{"formula": "CuPt-ordered GaP₀.₅As₀.₅", "case": "+1% equibiaxial strain in (0001)", "observed": "unstrained GaP0.5As0.5 (alloy, F-43m): band gap = 2.0 eV (300 K)", "xc": "GW (G0W0@PBE)", "calculated bandgap [eV]": 1.66}
{"formula": "cubic Zr₄CN₃", "sg": "No. 221", "case": "-2.4% equibiaxial strain in (001)", "xc": "PET-MAD-S 1.6 (machine-learned potential)", "energy relative to the unstrained structure [meV per atom]": 25.88, "mean in-plane normal stress in the tension-positive convention [GPa]": -15.02}
{"formula": "Sb2SSe2", "sg": "P3m1", "case": "at 3 GPa", "xc": "PBE+D3(BJ)", "remark": "doubtful: the gap is so narrow that the bands may be inverted", "hole effective mass (harmonic mean over directions) [mₑ]": 0.278}
{"formula": "In9Al2GaTe3Se9", "sg": "P31m", "xc": "PBE+D3(BJ)", "average electron effective mass [mₑ]": 0.09}
{"formula": "HfSSe", "sg": "P3m1", "case": "+1.5% shear strain between [1-100] and [11-20]", "xc": "PBE+D3(BJ)", "lowest optical phonon frequency at Γ (imaginary shown as negative) [cm^-1]": 110.3}
{"formula": "monoclinic Pb₂OF₂", "sg": "No. 12", "xc": "HSE06@PBE", "calculated bandgap [eV]": 3.70}
{"formula": "hexagonal ordered Na₀.₅Li₀.₅BaBi", "sg": "No. 189", "xc": "PET-OMat-S (machine-learned potential)", "cell volume per atom [Å^3/atom]": 36.3}
{"formula": "orthorhombic ordered Ge₀.₅SiSn₀.₅C", "sg": "No. 44", "case": "ε_[010] = -0.5%, uniaxial", "xc": "DFT (PBEsol)", "electronic density of states near the Fermi level (within about 0.2 eV) [states/eV per atom]": 0.252, "energy relative to the unstrained structure [meV per atom]": 0.114, "σ (uniaxial, tension positive) [GPa]": -0.641}
{"formula": "tetragonal La₂ScAlO₆", "sg": "No. 123", "xc": "RPBE", "calculated bandgap [eV]": 3.00}
{"formula": "trigonal Sn₂Ge₅Pb", "sg": "No. 156", "xc": "DFT-LDA", "cell volume per atom [Å^3/atom]": 27.6}
{"formula": "GaAl3As4", "sg": "Cm", "case": "+1.5% shear strain between [001] and [010]", "xc": "GLLB-SC", "average electron effective mass [mₑ]": 0.17}
{"formula": "rhombohedral YInN₂", "sg": "No. 166", "xc": "WC", "calculated bandgap [eV]": 1.64}
{"formula": "tetragonal SnHfGe₂", "sg": "No. 115", "xc": "LAK", "formation energy from the elements [eV per atom]": 0.27}
{"formula": "orthorhombic Mn₂Fe₃Ni₇", "sg": "No. 69", "case": "+0.5% equibiaxial strain in (001)", "xc": "MACE-MPA-0 (machine-learned potential)", "energy relative to the unstrained structure [meV per atom]": 0.687, "mean in-plane normal stress in the tension-positive convention [GPa]": 1.920}
{"formula": "Zr2SeTe3", "sg": "P3m1", "case": "+1.2% uniaxial strain along [1-100]", "xc": "rVV10", "cell length a [Å]": 3.944, "cell parameter along the c axis [Å]": 27.36, "mass density [g cm⁻³]": 5.849, "mean nearest-neighbour distance [Å]": 2.883, "shortest Zr–neighbor distance in the first coordination shell [Å]": 2.740, "longest Zr–neighbour distance in the first coordination sphere [Å]": 3.004}
{"formula": "Ru2CoNiSi8", "sg": "C2/m", "case": "+1% biaxial strain in the (001) plane", "xc": "MACE-MPA-0 (machine-learned potential)", "energy relative to the unstrained structure [meV per atom]": 2.225, "mean in-plane normal stress in the tension-positive convention [GPa]": 2.559}
{"formula": "orthorhombic ordered Mg₀.₅Zn₀.₅SiO₃", "sg": "No. 26", "case": "with the lattice vectors of MgZnGe₂O₆", "xc": "DFT-LDA", "calculated bandgap [eV]": 2.82}
{"formula": "trigonal PtNiCu", "sg": "No. 156", "xc": "vdW-DF2", "cell volume per atom [Å^3/atom]": 14.3}
{"formula": "CsGeI3", "sg": "R3m", "case": "+1% biaxial strain in the (11-20) plane", "observed": "unstrained CsGeI3 (R3m): band gap = 1.6 eV", "xc": "GW (G0W0@PBE)", "calculated smallest valence-to-conduction band gap at the same k-point [eV]": 1.238}
{"formula": "KScNb2O6", "sg": "P4/mmm", "xc": "DFT (PBE)", "formation energy from the elements [eV per atom]": -2.49}
{"formula": "hexagonal Sb₂TlP₃", "sg": "No. 187", "xc": "WC", "formation energy from the elements [eV per atom]": 0.32}
{"formula": "rocksalt zirconium nitride", "observed": "volume = 11.99 Å³/atom (diffraction)", "xc": "MS2", "cell volume per atom [Å^3/atom]": 12.0}
{"formula": "monoclinic ordered In₀.₂Ga₀.₈P₀.₆Sb₀.₄", "sg": "No. 8", "xc": "SevenNet-0 (machine-learned potential)", "G_Hill [GPa]": 20.14, "isotropic Young's modulus in the Voigt–Reuss–Hill (VRH) scheme [GPa]": 53.47}
{"formula": "rocksalt erbium arsenide", "xc": "DFT (PBEsol)", "electronic density of states near the Fermi level (within about 0.2 eV) [states/eV per atom]": 3.760, "Fermi velocity averaged over the Fermi surface [10⁵ m/s]": 0.699, "DOS spin polarization near E_F [%]": -90.62, "maximum site-projected spin moment [Bohr magnetons]": 2.632}
{"formula": "CdZn2S3", "sg": "P3m1", "xc": "Stillinger-Weber (force field)", "cell volume per atom [Å^3/atom]": 21.4}
{"formula": "rhombohedral Rb₂BiPb₃", "sg": "No. 166", "case": "with the lattice vectors of K₂BiPb₃", "xc": "DFT (r2SCAN)", "remark": "doubtful", "electronic density of states near the Fermi level (within about 0.2 eV) [states/eV per atom]": 0.483}
{"formula": "monoclinic TiNbMo₂N₄", "sg": "No. 8", "case": "pressure: 1.5 GPa", "xc": "DFT (PBEsol)", "longest N–neighbour distance in the first coordination sphere [Å]": 2.273, "(V − V_0)/V_0 [%]": -0.472}
{"formula": "antifluorite lithium selenide", "sg": "No. 225", "xc": "GW (G0W0@PBE)", "calculated bandgap [eV]": 4.57}
{"formula": "rhombohedral ordered LiTa₀.₅Nb₀.₅O₃", "sg": "No. 146", "xc": "DFT-LDA", "calculated bandgap [eV]": 3.39}
{"formula": "rhombohedral silver orthoborate", "sg": "No. 155", "case": "ε_[0001] = +2.4%, uniaxial", "xc": "DFT (PBEsol)", "energy relative to the unstrained structure [meV per atom]": 0.715, "σ (uniaxial, tension positive) [GPa]": 0.914}
{"formula": "LaOH", "sg": "Fddd", "case": "at 12 GPa", "xc": "optB88-vdW", "cell volume per atom [Å^3/atom]": 15.7}
{"formula": "trigonal ZrSnTe₄", "sg": "No. 164", "case": "+1% equibiaxial strain in (0001)", "xc": "r2SCAN+rVV10", "electronic density of states near the Fermi level (within about 0.2 eV) [states/eV per atom]": 0.241}